Q: What does MACE-MPA-0 (machine-learned potential) give for BaSr2Zn3O6 [C2]?
A: The frequency of the lowest Γ-point optical mode (negative values denote imaginary frequencies) is 60.63 cm^-1.

Q: What does PBE+D3(BJ) give for MoNb2S8W [#8] (-3% uniaxial strain along [001])?
A: The longest S bond length in the first coordination shell is 2.444 Å and the strain averaged over the two transverse directions is 0.498 %.

When unstrained CdTe (F-43m) is measured, the volume is 34.01 Å³/atom (diffraction).
Task: estimate the PBE result for zinc-blende CdTe [#216] (-1.2% uniaxial strain along [110]).
Answer: mean atomic volume 36 Å³/atom

Q: What does PBEsol give for Mg2O3Zn [#12] (-2% biaxial strain in the (001) plane)?
A: The mean atomic volume is 9 Å³/atom.

Q: What does PBE give for CaNi4S8 [#166] (remark: not the ground state)?
A: The net magnetic moment μ is 0.1 μB/atom.

Q: What does PBE give for Ga2AlPAs2 [I-4m2] (+1% biaxial strain in the (001) plane)?
A: The frequency of the lowest Γ-point optical mode (negative values denote imaginary frequencies) is 80.99 cm^-1.

Task: estimate the PBEsol result for CuNi2O4 [Fd-3m].
Answer: largest local magnetic moment (spin contribution) 0.246 Bohr magnetons

Q: What does PBEsol give for Pt3Cd3Ga2 [Pmm2] (at 4 GPa)?
A: The mean atomic volume is 16 Å³/atom.

Q: What does PBEsol give for GaGeHSr [#156]?
A: The calculated band gap is 0.3 eV.

When O2Si (Cc) is measured, the volume is 14.65 Å³/atom (diffraction).
Task: estimate the non-SCC DFTB (tight binding) result for O2Si [#9].
Answer: mean atomic volume 14 Å³/atom

Task: estimate the HSE06 result for a sheet of GeBi2STe3 (+4.5% uniaxial strain in its plane, at right angles to a shortest lattice vector) (remark: doubtful: the step to a band edge, which was taken from another method's bands, may not hold here).
Answer: calculated band gap 0.3 eV

Q: What does PBEsol give for AsBaFe2P [#107] (+3% biaxial strain in the (110) plane, other dimensions held)?
A: The average nearest-neighbour interatomic distance is 2.455 Å, the minimum distance from Ba to its nearest neighbors is 3.368 Å and the longest Ba bond length in the first coordination shell is 4.317 Å.

Q: What does r²SCAN give for CdCsF4Li [#123]?
A: The calculated band gap is 3.8 eV.

Task: estimate the r2SCAN+rVV10 result for Co2Pt3Si10 [#139].
Answer: density of electronic states g(E) within roughly 0.4 eV on either side of the Fermi level 0.173 states/eV per atom

Q: What does HSE06@PBE give for Li9NP2 [#166]?
A: The calculated band gap is 1.8 eV.

Task: estimate the SevenNet-0+D3(BJ) (machine-learned potential) result for Sr2OF2 [Cmmm].
Answer: formation energy from the elements -3.3 eV per atom

Q: What does PBEsol give for In2O6Pb3 [#139]?
A: The calculated lowest direct band-gap energy E_dir is 1.216 eV.

Q: What does LDA give for IInPSc [#99]?
A: The formation energy from the elements is -0.7 eV per atom.

Task: estimate the PBE result for AsGaSc2Ta2 [#22] (+1.6% biaxial strain in the (010) plane, other dimensions held) (remark: doubtful).
Answer: density of electronic states g(E) within roughly 0.2 eV on either side of the Fermi level 0.379 states/eV per atom

Q: What does LDA give for HfO6Sr2Zr [#225] (at 3 GPa)?
A: The electron effective mass m* is 0.46 m₀.

Q: What does PBE+U give for Lu2NiO6V [#14]?
A: The calculated E_g sampled on the k-grid (possibly larger than the full-zone gap, set to 0 when less than 0.1 eV) is 1.62 eV.

Task: estimate the PBEsol result for Sn2Ge3Si3 [Cm] (+1% uniaxial strain along [100]).
Answer: elastic strain energy 0.899 meV/atom and uniaxial stress (tension positive) 1.258 GPa

Q: What does PBE give for Cd4Mg2S5Se [#156]?
A: The lattice parameter a is 4.183 Å, the cell parameter along the c axis is 20.34 Å, the density is 3.972 g/cm^3 and the average nearest-neighbour interatomic distance is 2.528 Å.

Q: What does rev-vdW-DF2 give for Cu3GeO4 [#12]?
A: The formation energy from the elements is -0.7 eV per atom.

Q: What does PBE give for Cu3In2AlO6 [C2/m] (+4.5% uniaxial strain along [001])?
A: The electron effective mass m* is 0.50 m₀.

Task: estimate the PBEsol+D3 result for Cs2SnBr6 [Fm-3m] (on the lattice of Cs2SnCl6).
Answer: calculated band gap 0.5 eV

Task: estimate the PET-OMAD-S (machine-learned potential) result for Ag2CuSn [#25] (+1% biaxial strain in the (010) plane).
Answer: elastic strain energy 1.393 meV/atom and mean biaxial stress (tension positive) 1.141 GPa

Task: estimate the PBE+U result for NiV3O6F2 [Amm2].
Answer: net magnetic moment μ 0.4 μB/atom

Q: What does r²SCAN give for VFeC [P3m1]?
A: The net magnetic moment μ is 0.7 μB/atom.

Task: estimate the PBE result for BeY3PS4 [P-43m].
Answer: formation energy from the elements -1.6 eV per atom

Q: What does MACE-MPA-0 (machine-learned potential) give for B4InZn [#47] (remark: doubtful: it relaxed to a cell whose proportions differ from the given one's by over 8%)?
A: The mean atomic volume is 11 Å³/atom.

Task: estimate the PBE result for CaSb2TiS6 [R3].
Answer: formation energy from the elements -1.0 eV per atom